molybdenum (space group Fm3̄m) / r²SCAN / mean atomic volume: 15.9 Å³ per atom; vs lab value: Mo (Im-3m): volume 15.57 Å³/atom (diffraction)
Ti₂BiLiO₆ (space group R3), -2% (0001) biaxial strain / r2SCAN+SOC (remark: doubtful) / average electron effective mass: 1.90 m₀
HfSnSi₂O₈ (space group Imm2) / GGA-PBEsol / mean atomic volume: 10.1 Å³ per atom
FeCrBr₆, nanosheet, ε_biax = +1.6% in plane / GGA-PBEsol (remark: not the ground state) / electron affinity: 6.16 eV